Calculated properties

Formula & Space group & Case & experiment & Method & Remark & Cell volume per atom [A^3/atom] \\
\hline
Sr2AsBr & R-3m & - & - & DFT (r2SCAN) & - & 33.2 \\
PtSn3S8 & R-3m & - & - & PET-MAD-S 1.6 (machine-learned potential) & - & 23.0 \\
beta-Ge$_{3}$N$_{4}$ & P6$_{3}$/m, hexagonal & at 5 gigapascals & - & r²SCANh & - & 11.9 \\
ZrRu2Si & Fm-3m & at 6 GPa & - & PET-MAD-S 1.6 (machine-learned potential) & - & 14.2 \\
monoclinic wolframite NbScO$_{4}$ & - & +1% [001] uniaxial strain & - & MACE-MPA-0+D3(BJ) (machine-learned potential) & - & 11.9 \\
Co2CuAl & I4/mmm & - & - & HISS & doubtful: the cell isn't fully relaxed & 12.6 \\
orthorhombic AgK$_{2}$Sb & Cmcm, orthorhombic & -0.75% [100] uniaxial strain & unstrained AgK2Sb (C2221): volume = 33.97 Å³/atom (diffraction) & vdW-DF3-opt1 & - & 32.4 \\
trigonal AlGa$_{2}$As$_{3}$ & P3m1, trigonal & - & - & GFN1-xTB (tight binding) & - & 23.2 \\
CsYS2 & R-3m & - & - & PET-MAD-S 1.6 (machine-learned potential) & - & 29.1 \\
monoclinic Ag$_{2}$BaSiSTe$_{3}$ & Cm, monoclinic & - & - & DFT-PBEsol & - & 29.1 \\
monoclinic AlLuK$_{2}$O$_{4}$ & P2/m, monoclinic & - & - & DFT (r2SCAN) & - & 13.3 \\
rock-salt LaO & - & (001)-plane biaxial strain: +1.5% & - & LAK & - & 18.1 \\